Simulation summary

CN<sub>2</sub>Ti<sub>3</sub> [Immm, no. 71] ((010) in-plane biaxial strain of -1.2%) was studied in DFT (r2SCAN), where its DOS near E<sub>F</sub> (about ±0.2 eV) equals 0.343 states/eV per atom, its strain energy equals 6.461 meV/atom and its average in-plane stress (tensile positive) equals -8.580 GPa. Within HSE06@PBE, Al<sub>4</sub>MgO<sub>8</sub>Zn [F-43m, no. 216] is found to have a calculated bandgap of 6.4 eV. wurtzite AlN [P6<sub>3</sub>mc, no. 186] ((10-10) in-plane biaxial strain of +1.6%) was studied in HSEsol, where its calculated bandgap equals 5.7 eV. In the lab, unstrained AlN (wurtzite, P63mc) shows a band gap of 6.0 eV (300 K). CdS<sub>4</sub>Sn<sub>3</sub> [R-3m, no. 166] ([0001] axis strained uniaxially by +3%) was studied in DFT (PBE), where its average transverse strain equals -0.950 %. Within MACE-MPA-0 (machine-learned potential), O<sub>3</sub>SiZr<sub>2</sub> [P-6m2, no. 187] (remark: doubtful: it relaxed to a cell whose proportions differ from the given one's by over 8%; without LO-TO splitting) is found to have a highest Γ-point phonon frequency of 460 cm^-1. Ba<sub>2</sub>O<sub>6</sub>TiZr [Amm2, no. 38] ((100) in-plane biaxial strain of +1%) was studied in rigid-ion Morse (force field) (remark: doubtful), where its strain energy equals 2.762 meV/atom and its average in-plane stress (tensile positive) equals 3.125 GPa. Within DFT (PBEsol), CGe<sub>3</sub>Si<sub>4</sub> [Amm2, no. 38] ([010] axis strained uniaxially by +0.8%) is found to have an atomic volume of 18 Å³/atom. AgHfTi [I4mm, no. 107] was studied in DFT (PBEsol), where its DOS near E<sub>F</sub> (about ±0.2 eV) equals 0.504 states/eV per atom and its ⟨v<sub>F</sub>⟩ equals 4.028 10⁵ m/s. β-Cu<sub>2</sub>HgI<sub>4</sub> ((100) in-plane biaxial strain of -1.2%) was studied in DFT (r2SCAN), where its electron effective mass equals 0.24 m_0. A two-dimensional crystal of PdSe<sub>6</sub>Ta<sub>2</sub> (uniaxial ΔL/L<sub>0</sub> = +1.6% along the in-plane direction orthogonal to a shortest lattice vector) was studied in DFT (PBEsol), where its unit-cell parameter a equals 3.341 Å, its unit-cell parameter b equals 19.05 Å, its average nearest-neighbour interatomic distance equals 2.524 Å, its vertical distance between the top and bottom atoms equals 3.868 Å, its minimum distance from Pd to its nearest neighbors equals 2.457 Å and its maximum first-shell Pd–neighbour separation r<sub>max</sub> equals 2.459 Å. HgPb<sub>6</sub>Se<sub>8</sub>Zn [P2/m, no. 10] was studied in SevenNet-l3i5 (machine-learned potential), where its ΔH<sub>f</sub> equals -0.5 eV per atom. N<sub>2</sub>TiZr [P-6m2, no. 187] was studied in DFT (LDA), where its ΔH<sub>f</sub> equals -2.1 eV per atom. LiNbO<sub>3</sub> [Amm2, no. 38] was studied in GW (G₀W₀@PBE), where its calculated bandgap equals 4.0 eV. In experiments on LiNbO3 (R3c), the optical gap is 3.9 eV (single crystal). Within CHGNet 0.3.0 (machine-learned potential), CuAu-ordered GaInSb<sub>2</sub> ((001) in-plane biaxial strain of +1%) (remark: without LO-TO splitting) is found to have a highest Γ-point phonon frequency of 123 cm^-1. Ba<sub>2</sub>MnO<sub>6</sub>Ti [Fm-3m, no. 225] was studied in SevenNet-l3i5 (machine-learned potential) (remark: not the ground state), where its polycrystalline shear modulus in the Voigt-Reuss-Hill approximation equals 90.63 GPa, its Hill-averaged Young's modulus equals 225.5 GPa, its elastic stiffness c11 equals 242.9 GPa, its elastic stiffness c12 equals 98.93 GPa, its elastic stiffness c44 equals 105.7 GPa and its Poisson's ratio (Voigt–Reuss–Hill average) equals 0.244. Within DFT (r2SCAN), Al<sub>4</sub>AsP<sub>2</sub>Sb [Pmm2, no. 25] (ε<sub>biax</sub> = -3% in the (010) plane, all other strains zero) (remark: doubtful) is found to have an electron effective mass of 0.26 m_0. Li<sub>2</sub>NbO<sub>6</sub>Sb [R3, no. 146] was studied in PW91 (remark: doubtful: it includes the strain energy of another functional's geometry), where its ΔH<sub>f</sub> equals -2.1 eV per atom. Mg3Cu4O7 [R3m] was studied in MACE-MPA-0 (machine-learned potential), where its elastic stiffness c44 equals 16.11 GPa, its Poisson's ratio (Voigt–Reuss–Hill average) equals 0.407, its longitudinal sound speed in the polycrystalline material equals 5.927 km s⁻¹, its S-wave velocity of the polycrystalline material equals 2.351 km s⁻¹ and its Debye temperature Θ<sub>D</sub> from the average sound velocity equals 347.0 K. A two-dimensional crystal of SbScSe<sub>2</sub>Te was studied in DFT (PBE), where its calculated lowest direct band-gap energy E<sub>dir</sub> equals 0.636 eV. MgGeO3 [C2/m] (+1.5% uniaxial strain along [100]) was studied in HSE06@PBE, where its calculated bandgap equals 4.5 eV. As measured, unstrained MgGeO3 (Pbca) has an optical gap of 5.68 eV (polycrystal, 295 K, diffuse reflectance). Within DFT (LDA), BrNaSiSr<sub>2</sub> [P4mm, no. 99] (remark: doubtful: it includes the strain energy of another functional's geometry) is found to have a ΔH<sub>f</sub> of -0.7 eV per atom. Within PW91, a two-dimensional crystal of OPb (lattice fixed to that of SnO) is found to have an electron affinity (EA) of 1.5 eV. Ga3As2Sb [Imm2] (on the lattice of In3As2Sb) was studied in PET-OMAD-S (machine-learned potential), where its incompressibility equals 18 GPa. Within SevenNet-l3i5 (machine-learned potential), Co<sub>4</sub>HfMo [F-43m, no. 216] (remark: without LO-TO splitting) is found to have a highest Γ-point phonon frequency of 344 cm^-1.